DFT results

HfPtNiZn in I-4m2, #119, neutral antisite hafnium on the platinum sublattice, 32-atom cell, from the pure elements by rVV10 (remark: doubtful: it includes the strain energy of another functional's geometry) -> E_form 3.13 eV
(110) AgCu3 surface in P4/mmm, #123, 5.7 Å film by DFT-r2SCAN -> E_surf 1.40 J/m²
HfAuAl in P-6m2, #187 by DFT-HSE06 (remark: doubtful) -> density of states within about 0.4 eV of the Fermi energy 0.389 states/eV per atom
Lu2Cu2Co2AsP3 in C2, #5 by SOGGA -> density of states within about 0.4 eV of the Fermi energy 0.376 states/eV per atom
(11-20) Sc2MnRh3 surface in P-3m1, #164, 8.8 Å film by DFT-PBEsol -> average nearest-neighbor distance 2.621 Å, height difference between the highest and lowest nuclei in the film 6.791 Å, smallest interatomic separation 2.560 Å
Ba3Al2Sn3 in P21/m, #11, neutral tin-site vacancy (3-fold site), 32-atom cell, from the pure elements by PET-OMat-S (machine-learned potential) -> E_form 1.50 eV
Mg2SeI2, selenium-site sulfur in a sheet, 1 in 7 by N12-SX -> calculated largest gap near EF 3.587 eV, calculated gap between the highest occupied and lowest unoccupied levels 3.587 eV
RhGaSe3, neutral Rh vacancy in a sheet, 20-atom cell by HISS (remark: doubtful) -> ionization energy 6.12 eV
Zr4NbN4 in I4/m, #87 by DFT-HSE06 -> calculated bandgap energy 0.00 eV
MgYCu2 in Fm-3m, #225, yttrium-site lanthanum, 1 in 8 by BEEF-vdW (remark: doubtful: it includes the strain energy of another functional's geometry) -> energy of substitution 0.19 eV
Cs3K2AuAs2, (11-20)-cut slab, about 9 Å thick (on the ordered crystal's own axes), with Cu for the outermost Au by HISS+SOC -> calculated lowest direct band-gap energy E_dir 0.702 eV
(100) RbKS surface in Pnma, #62, 12.2 Å film by DFT-r2SCAN -> E_surf 0.28 J/m²
Mn2HfWO8 in Cmmm, #65, oxygen-site sulfur (next to 2 Mn and 1 W), 1 in 16 by DFT-r2SCAN (remark: not the ground state; doubtful: it includes the strain energy of another functional's geometry) -> energy of substitution 3.66 eV
Ca2PbBr6, bromine-site chlorine (next to 1 Ca and 2 Pb) in a sheet, 1 in 18 by DFT-HSE06 -> lattice parameter along the a axis 4.333 Å, cell length b 22.65 Å, height difference Δz between the highest and lowest atoms 3.247 Å, average bond length at the dopant site (3 nearest neighbors) 2.862 Å, ΔA_atom/A_atom -0.285 %
LiGeBiTe3 in P3m1, Sn substituting for Bi, 1 in 4 by DFT-PBEsol -> energy of substitution 0.11 eV
Sr2SiO4 (distrontium silicate) in Fddd, #70 by r2SCAN+D3(BJ)-ATM -> calculated bandgap energy 4.69 eV
Ba2Ir3O9 in I23, #197, oxygen-site phosphorus (site 2 of 2), 1 in 18 by r2SCAN+SOC -> density of states within about 0.4 eV of the Fermi energy 0.413 states/eV per atom
WP2 in C2/m, (100) surface, 11.1 Å film by DFT-HSE06 -> calculated bandgap energy 0.00 eV [observed: bulk WP2 (Cmc21): band gap 0 eV (a metal, no gap)]
Ti2CoZn in P4/mmm, #123, zinc-site gold, 1 in 8 by r2SCAN+rVV10 -> density of states within about 0.4 eV of the Fermi energy 0.792 states/eV per atom, spin polarisation of the electronic states near the Fermi level 36.98 %, net spin magnetisation per cell 7.391 μ_B, largest single-site spin moment (m_max) 1.547 μ_B
Li2NbF6 in P-31m, (10-11) surface, 12.5 Å film by SOGGA -> WF 3.78 eV
Y2IrSi2 in C2/m, #12 by PET-OMAD-S (machine-learned potential) -> bulk elastic modulus 108 GPa
KBiSeTe in R3m, (11-20) surface, 6.6 Å film by HISS+SOC -> calculated bandgap energy 1.03 eV
ZnMn2SnO6 in R3, neutral Mn vacancy (site 1 of 2), 40-atom cell, from the pure elements by DFT (LDA) (remark: doubtful: it includes the strain energy of another functional's geometry) -> E_form 2.90 eV
Ga3BN4 in P-43m, #215 by DFT-r2SCAN -> mean atomic volume 9.8 Å³/atom